{"compound": "hexagonal GaAg3", "space_group": "P6_3/mmc", "method": "r2SCAN", "ρ [g/cm^3]": 9.66, "energy above the convex hull of competing phases [meV atom⁻¹]": 27, "crystal binding energy relative to isolated atoms [eV/atom]": 2.85, "density of states at the Fermi energy [per eV per atom]": 0.31}
{"compound": "cubic VNb", "space_group": "Fd-3m", "method": "PBE", "calculated electronic band gap [eV]": 0.00}
{"compound": "trigonal Sr2Zn2O7B2", "space_group": "P-3", "method": "r²SCAN+rVV10", "E_f [eV/atom]": -2.34}
{"compound": "tetragonal PdNiCs2Cl6", "space_group": "P4/mmm", "method": "r²SCAN+U+rVV10", "maximum local magnetic moment [μB]": 1.64, "magnetic polarization J [T]": 0.00, "min(E_non-FM) − EFM [meV per magnetic atom]": -97.6}
{"compound": "MgIn2Se4", "space_group": "P-42m", "method": "HSE06", "calculated electronic band gap [eV]": 2.06}
{"compound": "tetragonal Al4CoFe4W", "space_group": "P4/m", "method": "r2SCAN", "volume [A^3/atom]": 11.8}
{"compound": "MgCu2-type V2Zr", "method": "PBE", "volume [A^3/atom]": 16.6, "experiment": "volume = 17.09 Å³/atom (diffraction)"}
{"compound": "orthorhombic MgAgN", "space_group": "Fddd", "method": "r²SCAN+rVV10", "ρ [g/cm^3]": 6.15, "energy above the convex hull of competing phases [meV atom⁻¹]": 300, "crystal binding energy relative to isolated atoms [eV/atom]": 3.50}